{"formula": "Rh3Pt", "sg": "I4/mmm", "xc": "r2SCAN meta-GGA", "electrical resistivity at 300 K [micro-ohm cm]": 6.4}
{"formula": "SrAl2TiO6", "sg": "R-3", "case": "on the lattice of BaAl2TiO6", "xc": "r2SCAN meta-GGA", "avg. NN distance r_NN [Å]": 1.981, "mean distance between the strontium site and the 6 closest atoms [Å]": 2.668}
{"formula": "MnWB4", "sg": "Immm", "xc": "vdW-DF-C09", "remark": "doubtful: it includes the strain energy of another functional's geometry", "mixing energy relative to MnB2 and WB2 in the P6/mmm structure [meV atom⁻¹]": 1.364}
{"formula": "Ga2AlBSb4", "sg": "P3m1", "xc": "DFT (PBEsol)", "elastic constant C33 [GPa]": 140.8, "elastic constant C44 [GPa]": 27.80, "ν_H": 0.260, "hardness (Vickers, empirical estimate) [GPa]": 5.099, "longitudinal sound velocity v_l (polycrystalline) [km/s]": 4.422, "transverse acoustic velocity v_T in polycrystalline form [km/s]": 2.518}
{"formula": "Zn3Al5", "sg": "R-3m", "xc": "HSE06 hybrid DFT", "remark": "doubtful", "electronic density of states near the Fermi level (within about 0.2 eV) [states/eV per atom]": 0.277}
{"formula": "TiNiPtAl", "sg": "F-43m", "xc": "DFT-LDA", "remark": "doubtful: it includes the strain energy of another functional's geometry", "enthalpy of formation [eV per atom]": -0.81}
{"formula": "AgAl5", "sg": "P-62m", "xc": "r2SCAN+SOC", "electronic density of states near the Fermi level (within about 0.2 eV) [states/eV per atom]": 0.379}
{"formula": "CrGeN2", "sg": "P63/mmc", "xc": "DFT (PBEsol)", "enthalpy of formation [eV per atom]": -0.15}
{"formula": "BaAu2Sn", "sg": "R-3m", "xc": "r2SCAN meta-GGA", "remark": "doubtful", "intraband plasma frequency ω_p (E ∥ c) [eV]": 1.596}
{"formula": "CaMg2Al2Se6", "sg": "P1", "xc": "r2SCAN+D3(BJ)", "remark": "doubtful: it includes the strain energy of another functional's geometry", "enthalpy of formation [eV per atom]": -1.32}
{"formula": "ordered SnSi1.5Ge0.5C2", "sg": "R3m", "case": "under 3 GPa pressure", "xc": "HSE06 hybrid DFT", "electronic density of states near the Fermi level (within about 0.2 eV) [states/eV per atom]": 0.084}
{"formula": "ordered AgZnInTe0.5Se2.5", "sg": "P1", "xc": "r2SCAN+D4+SOC", "remark": "doubtful: it includes the strain energy of another functional's geometry", "mixing energy relative to AgZnInTe3 and AgZnInSe3 in the Cm structure [meV atom⁻¹]": 6.010}
{"formula": "Mg2Sc3TiC2Sn2", "sg": "Fmmm", "xc": "HSE06 hybrid DFT", "calculated bandgap [eV]": 0.00}
{"formula": "Cs2NaInI4", "sg": "P2/m", "xc": "r2SCAN meta-GGA", "calculated bandgap [eV]": 3.04}
{"formula": "NaLuRuH6", "sg": "F-43m", "xc": "HSE06 hybrid DFT", "calculated bandgap [eV]": 4.05}
{"formula": "ordered CuIn0.5Ga0.5SeTe", "sg": "C2", "case": "(001) in-plane biaxial strain of +1.5%", "xc": "DFT (PBEsol)", "volume [Å^3/atom]": 25.9}
{"formula": "Zr4AgAu3Zn4", "sg": "Imm2", "xc": "r2SCAN meta-GGA", "average distance from Au to its 11 nearest neighbors [Å]": 2.898}
{"formula": "M'-YTaO4", "sg": "P2/c", "experiment": "band gap 5.1 eV (powder, absorption edge and luminescence excitation)", "xc": "CAM-B3LYP", "calculated bandgap [eV]": 8.89}
{"formula": "Mg5TiSn2", "sg": "C222", "xc": "r2SCAN meta-GGA", "lowest zone-center optical phonon frequency (negative if imaginary) [cm^-1]": 74.16}
{"formula": "cubic BaZrO3", "sg": "Pm-3m", "experiment": "volume 14.73 Å³/atom (diffraction)", "xc": "PET-MAD-S 1.6+D3(BJ) (machine-learned potential)", "volume [Å^3/atom]": 14.7}
{"formula": "Cs2ZrBr5I", "sg": "I4mm", "case": "(100) in-plane biaxial strain of -0.8%", "xc": "r2SCAN meta-GGA", "lowest zone-center optical phonon frequency (negative if imaginary) [cm^-1]": 23.08, "average high-frequency dielectric constant": 3.355, "polarization-averaged long-wavelength refractive index": 1.832}
{"formula": "ordered SrSe0.75Te0.25", "sg": "I4/mmm", "xc": "r2SCAN meta-GGA", "remark": "without LO-TO splitting", "highest Γ-point phonon frequency [cm^-1]": 165}
{"formula": "RhPt2", "sg": "P-3m1", "xc": "WC", "electronic density of states near the Fermi level (within about 0.2 eV) [states/eV per atom]": 1.833, "average v_F [10⁵ m/s]": 3.596}
{"formula": "cubic MnZrF6", "sg": "Fm-3m", "case": "(001) in-plane biaxial strain of +0.5%", "xc": "PBE0", "lowest zone-center optical phonon frequency (negative if imaginary) [cm^-1]": 37.91}
{"formula": "Hf2CP", "sg": "P63/mmc", "xc": "DFT (PBEsol)", "elastic constant C33 [GPa]": 379.2, "elastic constant C44 [GPa]": 172.3, "ν_H": 0.223, "longitudinal sound velocity v_l (polycrystalline) [km/s]": 5.747, "transverse acoustic velocity v_T in polycrystalline form [km/s]": 3.432, "Debye characteristic temperature from elastic data [K]": 460.6}
{"formula": "NiSnO3", "sg": "R-3", "xc": "HSE06 hybrid DFT", "calculated bandgap [eV]": 3.37}
{"formula": "K2ThI2Br4", "sg": "C2/m", "xc": "HSE06+D3(BJ)", "calculated bandgap [eV]": 4.71}
{"formula": "YMg2SbO6", "sg": "R3", "xc": "HSE06 hybrid DFT", "calculated direct gap E_g,dir [eV]": 5.511}
{"formula": "Ba4Zr3O10", "sg": "I4/mmm", "xc": "MACE-MPA-0 (machine-learned potential)", "bulk modulus K [GPa]": 126}
{"formula": "K2ZrCl2I4", "sg": "C2/m", "xc": "HSE06 hybrid DFT", "calculated bandgap [eV]": 2.73}
{"formula": "HgMg5S4Te2", "sg": "R3", "xc": "HSE06 hybrid DFT", "theoretical density [g cm⁻³]": 3.687, "avg. NN distance r_NN [Å]": 2.514, "a [Å]": 7.325, "c-axis length [Å]": 20.52, "mean distance between the magnesium site and the 4 closest atoms [Å]": 2.581}
{"formula": "Tl2MgSiS4", "sg": "I-42m", "case": "in the K2MgSiS4 lattice", "xc": "PET-OMAD-S (machine-learned potential)", "remark": "without LO-TO splitting", "highest Γ-point phonon frequency [cm^-1]": 496}